Benchmark for perovskite KMgF3

Static dielectric constant: calculated: r2SCAN+D3 5.97; BLYP 7.43; r2SCAN+D4 6.09; r2SCAN+rVV10 5.9; DFT-HSE06 6.6; r2SCAN0 5.95; r2SCANh 6.07; DFT (LDA) 6.63; RPBE 7.86; DFT-PBE 7.25; r2SCAN+D3(BJ) 5.968; PBE0 6.65; DFT-r2SCAN 6.15; DFT-PBEsol 6.991 | measured: 5.39 (single crystal, infrared reflectivity at room temperature); 5.98
Shear modulus: calculated: DFT-r2SCAN 51.5 GPa; rev-vdW-DF2 47.2 GPa; DFT-PBEsol 47.03 GPa; RPBE 37.3 GPa; revTPSS 47.5 GPa; optB86b-vdW 48 GPa; DFT (LDA) 54.81 GPa; LAK 55.7 GPa; DFT-PBE 43.06 GPa; B3LYP 46 GPa; PBE+D3 46.1 GPa; BEEF-vdW 42.1 GPa; vdW-DF-cx 46.5 GPa; PBE0 47.6 GPa | measured: 48.75 GPa (perovskite, single crystal, 293 K, Hill average of single-crystal constants, ultrasonic pulse); 47 GPa (cubic perovskite); 48.9 GPa (298 K, ultrasonic pulse superposition)
Debye temperature: calculated: PET-OMat-S (machine-learned potential) 525.6 K; WC 541.1 K; DFT (LDA) 584.5 K; PET-OMAD-S (machine-learned potential) 540.6 K; DFT-PBE 527.1 K; SevenNet-l3i5 (machine-learned potential) 526.4 K; PET-MAD-S 1.6 (machine-learned potential) 580.8 K; DFT-PBEsol 546.7 K; DFT-r2SCAN 579 K; PBE+D3(BJ) 549.9 K | measured: 547 K (295 K, from elastic constants, from the room-temperature average sound velocity listed by Poirier); 556.5 K (cubic perovskite, 293 K, from elastic constants, from room-temperature elastic constants, Hill average, ultrasonic pulse); 557 K (cubic perovskite, 298 K, from elastic constants, from room-temperature elastic constants, Hill average, ultrasonic pulse); 570 K (120 K, from elastic constants, VRH average of Reshchikova's)
Volume: calculated: r2SCAN+D3(BJ) 12.45 Å³/atom; rVV10 12.93 Å³/atom; DFT-PBE 13.3 Å³/atom; rev-vdW-DF2 12.9 Å³/atom; DFT (LDA) 11.94 Å³/atom; r2SCAN+rVV10 12.44 Å³/atom; DFT-HSE06 12.85 Å³/atom; vdW-DF-cx 12.93 Å³/atom; DFT-r2SCAN 12.53 Å³/atom; AFQMC 12.66 Å³/atom; PET-OMat-S+D3(BJ) (machine-learned potential) 12.95 Å³/atom; vdW-DF2 13.37 Å³/atom; DFT-PBEsol 12.68 Å³/atom; B3LYP 13.01 Å³/atom | measured: 12.67 Å³/atom (diffraction); 12.70 Å³/atom (diffraction)
Highest zone-center phonon (calculated without LO-TO splitting): calculated: DFT-r2SCAN 475 cm⁻¹; vdW-DF3-opt2 468 cm⁻¹; MACE-MPA-0+D3(BJ) (machine-learned potential) 463.5 cm⁻¹; RPBE 370 cm⁻¹; r2SCAN+D4 481 cm⁻¹; DFT-PBE 427.5 cm⁻¹; vdW-DF2 441 cm⁻¹; PBE0 445 cm⁻¹; DFT (LDA) 513 cm⁻¹; PET-OMat, harmonic, on a structure that the potential relaxed and DFT didn't 433 cm⁻¹; DFT-HSE06 443 cm⁻¹; PET-OMAD-S (machine-learned potential) 468.8 cm⁻¹; DFT-PBEsol 468.6 cm⁻¹; vdW-DF-cx 446.1 cm⁻¹ | measured: 498 cm⁻¹ (cubic perovskite, highest of three infrared-active f1u modes, infrared absorption); 457 cm⁻¹ (at room temperature, by far-infrared reflectivity, on a single crystal)